When cubic Ba₂SnTiO₆ (Fm3̄m, no. 225) is calculated with PBE, the total (electronic + ionic) dielectric constant is 37.2. In experiments on unstrained CaMgC2O6 (dolomite, R-3), the static permittivity is 6.8 (mean value for natural mineral). We ran PBEsol on dolomite CaMgC₂O₆ (R3̄, no. 148) ((0001) in-plane biaxial strain of -3.6%, no out-of-plane cell relaxation) and found that its total (electronic + ionic) dielectric constant is 8.2. We ran PBEsol on zircon-type scandium phosphate (I4₁/amd, no. 141) (+1.5% axial strain along [110] at fixed cross-section) and found that its total (electronic + ionic) dielectric constant is 11.7. We ran PBEsol on rhombohedral RbLaS₂ (R3̄m, no. 166) (uniaxial strain ε = +1.6% along [0001]) and found that its total (electronic + ionic) dielectric constant is 12.8. We ran PBEsol on rhombohedral AgHF₂ (silver bifluoride) (R3̄m, no. 166) (at p = 8 GPa) and found that its total (electronic + ionic) dielectric constant is 9.1. When cubic Na₃OCl (Pm3̄m, no. 221) (-2% isotropic strain within the (111) plane) is calculated with PBEsol, the total (electronic + ionic) dielectric constant is 14.6. In the lab, SnS2 (P-3m1) at ambient pressure shows a static permittivity of 6.2 (along c). When 2H-SnS2 (P-3m1) (at 6 GPa) is calculated with PBE+D3(BJ), the total (electronic + ionic) dielectric constant is 17.7. Experimentally, unstrained GaP (zincblende, F-43m) has a static permittivity of 11.1 (300 K). When zincblende gallium phosphide (with the lattice vectors of AlP) is calculated with PBE, the total (electronic + ionic) dielectric constant is 13.0.